Simulation summary

- PdO2 (space group P42/mnm): r²SCAN volume per atom 10.7 Å³/atom
- Co2HfGa (space group Fm-3m): r2SCAN, for the best-conducting or the mean polarisation (remark: above a zero of ε1 at 1.12 eV that is too damped to count) lowest plasmon resonance energy (max-conductivity or avg. polarization) 16.49 eV
- InRuO4 (space group P21/c): r²SCAN volume per atom 11.7 Å³/atom
- ZnMnSnO4 (space group P4122), temperature: 300: Boltzmann equation in PET-OMat, on a structure that the potential relaxed and DFT didn't mean frequency-normalised phonon linewidth at 300 K from MLIP-based Boltzmann transport 3.24 %, κC/(κP + κC) at 300 K (phonon BTE, ML potential) 11.62 %, four-phonon scattering fraction for heat-carrying phonons at 300 K (BTE, MLIP) 7.4 %, mean free path above which phonons carry half of the heat at 300 K (Boltzmann transport, machine-learned potential) 53.9 nm
- CaNiIn4 (100) surface (space group Cmcm), spin-unpolarized: GGA-PBEsol work function φ 4.03 eV
- Y2SiTe (10-17) surface (space group R-3m): r2SCAN+rVV10 work function φ 4.28 eV
- Ti2Sn3O10 (space group Cmm2): MPB, on r2SCAN with the gap of HSE06 min. wavelength for anomalous dispersion (negative β2) in a waveguide 635 nm
- K2NiF4-type Sr2TiO4: QSGW calculated VBM–CBM gap 4.77 eV [lab value: band gap 3.33 eV (Ruddlesden-Popper n=1 layered perovskite, tetragonal, powder, UV-Vis diffuse reflectance)]
- Gd2H4S (space group R-3m): r2SCAN+rVV10 calculated VBM–CBM gap 1.63 eV
- Al2Ti5N3 (space group R-3m): r²SCAN phonon-limited resistivity along the most conductive direction at 300 K 35.37 micro-ohm cm
- double perovskite Sr2CaTeO6: HSE calculated VBM–CBM gap 5.39 eV [lab value: band gap 3.75 eV (monoclinic double perovskite, ceramic, UV-vis diffuse reflectance)]
- Sc11Ge10 (space group I4/mmm): r²SCAN magnetic moment per atom 0.00 Bohr magnetons per atom
- hexagonal Al4SiC4: r2SCAN+rVV10 enthalpy of formation -0.20 eV/atom
- Ho5CuS4 (201) surface (space group C2/m): r²SCAN E_surf 1.00 J/m^2
- orthorhombic Ba2In2O5 (110) surface: r²SCAN E_surf 0.99 J/m^2
- Ag2WSe4 (space group I-42m): vdW-DF-cx magnetic moment per atom 0.00 Bohr magnetons per atom
- Mg5NiO6 (space group C2/m): r²SCAN mass density 4.14 g/cm3, formation energy with respect to competing phases 8 meV/atom, cohesive energy of the solid 5.20 eV/atom
- ZrNbB2 (space group Amm2): r²SCAN bulk modulus K 219 GPa
- Rb2Pd3Se4 (space group Fddd): r2SCAN+rVV10 bulk modulus K 27 GPa
- α-Sr2CrO4, element: Cr: PBEsol+U+V mean Hubbard parameter U from linear-response calculations 7.11 eV, metal–ligand Hubbard ⟨V⟩ (LR) 1.51 eV, d-orbital contribution to the valence band maximum from PBEsol+U+V 4 %
- γ-Ni2SiO4: r2SCAN+U with independent particles and r2SCAN+U's gap Abbe number (νd) 26.8, high-frequency dielectric constant ε∞ in the independent-particle approximation 3.90, α(589 nm) 0.00 per μm, theoretical maximum solar cell efficiency for a film 50 nm thick 0.0 %
- CaY2Te4 (space group P2/m): r²SCAN ion-clamped dielectric constant (r²SCAN) 7.14
- InS (space group Pnnm): HSE06 with spin-orbit coupling where it matters, at 300 K density of states effective mass of holes calculated with the HSE06 hybrid functional 1.00 m_e
- Y3Zr2N4 (space group P-3m1), wavelength: 633, thickness: 10: GGA-PBEsol minimum principal-axis plasma energy ħω_p,min 2.01 eV, plasma frequency anisotropy ωp,mid/ωp,max along the principal axes 1, optical reflectivity at a wavelength of 633 nm 65 %, plasmonic quality factor −ε1/ε2 at 633 nm 0.81, lightness index L* 82, a* (+ red, − green) -5
- LaCoGe3 (space group I4mm): r2SCAN+rVV10 mass density 7.52 g/cm3, formation energy with respect to competing phases -57 meV/atom, cohesive energy of the solid 4.88 eV/atom, DOS at the Fermi level 0.35 per eV per atom
- LaRh3B2 (space group P6/mmm): r²SCAN magnetic moment per atom 0.00 Bohr magnetons per atom
- Mg4Mo2O9 (space group C2/c): HSE ε(0) 14.2
- Ba2GdNbO6 (space group I4/m): Meep, on r2SCAN with the gap of HSE06 contrast of the reticle's dense line/space pattern 99.9 %, mask ΔBF between two pitches 11.4 nm
- CaWO4 (space group I41/a): HSE κL along the highest-κL direction (BTE, HSE06, 300 K) 2.41 W m-1 K-1
- Sr3Ga2O6 (space group I4/mmm): r²SCAN enthalpy of formation -2.65 eV/atom
- Rb3SeS2 (space group P-62m): r2SCAN+rVV10 shear modulus μ 8 GPa, elastic modulus 21 GPa
- Ti5Sn3 (10-12) surface (space group P63/mcm): r2SCAN+rVV10 work function φ 4.33 eV